Q: What does HSEsol give for zinc selenide?
A: The calculated band gap is 2.35 eV.
Experimentally, it has a band gap of 2.67 eV (zincblende).

Q: What does DFT-PBE give for Ba3GeS5 (Pnma)?
A: The calculated band gap is 2.06 eV.
When it is measured, the band gap is 3.0 eV (orthorhombic, single crystal).

Task: estimate the vdW-DF-cx result for SrBi<sub>2</sub>O<sub>6</sub> (P-31m, no. 162).
Answer: calculated band gap 1.27 eV
Experimentally, SrBi2O6 (P-31m) has an optical gap of 2.0 eV (diffuse reflectance).

Q: What does LC-ωPBE give for KEuPSe4 (P21/m) (on the r2SCAN+rVV10 structure)?
A: The calculated band gap is 6.64 eV.
As measured, it has an optical gap of 1.88 eV (at an unstated temperature).

Q: What does r2SCANh give for Ag<sub>2</sub>VI<sub>3</sub>O<sub>11</sub> (Pbca, no. 61)?
A: The calculated band gap is 2.00 eV.

Task: estimate the HSEsol result for Fe<sub>2</sub>Ge<sub>3</sub> (P-4c2, no. 116).
Answer: calculated band gap 0.12 eV

Q: What does mBJ give for KGaSnSe<sub>4</sub> (I222, no. 23) (based on the r²SCAN-rVV10 crystal structure)?
A: The calculated band gap is 2.42 eV.
In experiments on KGaSnSe4 (β, monoclinic), the band gap is 1.73 eV (composition K0.996Ga1.038Sn0.963Se4).

Task: estimate the HISS result for CsBi3Se5 (Pnma) (on the r2SCAN+rVV10 structure).
Answer: calculated band gap 1.67 eV

Q: What does r2SCAN0 give for cobalt triantimonide (Im-3, no. 204) (r²SCAN-relaxed geometry)?
A: The calculated band gap is 1.45 eV.
In the lab, it shows a band gap of 0.23 eV (skutterudite).

Q: What does vdW-DF3-opt2 give for thallium bismuth sulfide (R-3m, no. 166)?
A: The calculated band gap is 0.32 eV.
When it is measured, the band gap is 0.4 eV.

Task: estimate the r2SCAN+U+rVV10 result for manganese(II) iodide (P-3m1, no. 164).
Answer: calculated band gap 2.82 eV
As measured, MnI2 (P-3m1) has a band gap of 4.4 eV (film, 1 layer, scanning tunnelling microscopy and spectroscopy).

Q: What does hybrid DFT (HSE06) give for Tb4GaSbS9 (Aea2) (remark: 4f levels left out)?
A: The calculated band gap is 3.13 eV.
In the lab, it shows a band gap of 2.44 eV (orthorhombic).

Q: What does HSE06+D3 give for CsSbSe2 (P21/c)?
A: The calculated band gap is 2.00 eV.

Task: estimate the GLLB-SC result for antifluorite lithium oxide (r²SCAN-relaxed geometry).
Answer: calculated band gap 9.24 eV
When it is measured, the band gap is 8.0 eV (single crystal).

Q: What does MS2 give for spinel mercury chromium selenide?
A: The calculated band gap is 0.00 eV.
In the lab, it shows an optical gap of 0.84 eV (spinel, 298 K).

Q: What does G0W0 from r2SCAN with spin-orbit coupling give for CdI2-type cobalt(II) bromide (using the Hubbard-U-corrected r2SCAN-rVV10 structure)?
A: The calculated band gap is 2.90 eV.
In experiments on CoBr2 (P-3m1), the band gap is 3.0 eV (film, 1 layer, scanning tunnelling spectroscopy).

Task: estimate the r2SCANh result for Rb2CuVS4 (Fddd) (on the r2SCAN+rVV10 structure).
Answer: calculated band gap 2.15 eV

Q: What does B3LYP give for BaHgS<sub>2</sub> (Pmc2<sub>1</sub>, no. 26) (based on the r²SCAN-rVV10 crystal structure)?
A: The calculated band gap is 2.29 eV.

Task: estimate the PBE+D3 result for K2Ca(CO3)2 (R-3m).
Answer: calculated band gap 4.54 eV

Q: What does HSE06 with spin-orbit coupling give for palmierite-type barium orthovanadate (r²SCAN-relaxed geometry)?
A: The calculated band gap is 5.37 eV.
In the lab, it shows a band gap of 3.8 eV (powder, diffuse reflectance).

Task: estimate the PBE0 result for trirutile zinc tantalate.
Answer: calculated band gap 5.28 eV
When ZnTa2O6 (Pbcn) is measured, the band gap is 4.36 eV.

Q: What does optB88-vdW give for lithium hydride (Fm-3m, no. 225)?
A: The calculated band gap is 3.32 eV.

Q: What does HSEsol give for Ba<sub>2</sub>InSbSe<sub>5</sub> (Cmc2<sub>1</sub>, no. 36)?
A: The calculated band gap is 1.43 eV.
Measurements on it find a band gap of 1.92 eV (powder).

Q: What does DFT (LDA) give for Cs3Sb2I9 (P-3m1)?
A: The calculated band gap is 1.13 eV.
Experiment gives it a band gap of 1.95 eV (layered polymorph, powder, UV-vis reflectance).

Q: What does an optimally tuned hybrid give for CsTbCdSe<sub>3</sub> (Cmcm, no. 63) (based on the r²SCAN-rVV10 crystal structure) (remark: 4f levels left out)?
A: The calculated band gap is 3.82 eV.
In experiments on CsTbCdSe3 (Cmcm), the band gap is 2.6 eV (single crystal, (001) face).

Task: estimate the revPBE result for Th3P4-type zirconium(IV) nitride.
Answer: calculated band gap 0.71 eV
Experimentally, it has a band gap of 1.6 eV (cubic (c-Zr3N4)).

Q: What does PBE+D3 give for powellite (calcium molybdate)?
A: The calculated band gap is 3.37 eV.
Experimentally, it has a band gap of 4.76 eV (single crystal, optical absorption edge).

Task: estimate the DFT-PBEsol result for sodium chloride.
Answer: calculated band gap 5.00 eV
In the lab, NaCl (Fm-3m) shows a band gap of 9.0 eV.

Q: What does PBE0 give for NaLuS2 (R-3m)?
A: The calculated band gap is 4.00 eV.

Q: What does revPBE give for orthorhombic lanthanum indate?
A: The calculated band gap is 2.67 eV.

Q: What does PBE0 give for Ca<sub>4</sub>Al<sub>6</sub>WO<sub>16</sub> (I-43m, no. 217)?
A: The calculated band gap is 6.29 eV.

Q: What does G0W0 from HSE06 give for thallium vanadium sulfide (I-43m, no. 217) (based on the r²SCAN-rVV10 crystal structure)?
A: The calculated band gap is 2.98 eV.
When Tl3VS4 (I-43m) is measured, the band gap is 1.76 eV (cubic, photoconductivity).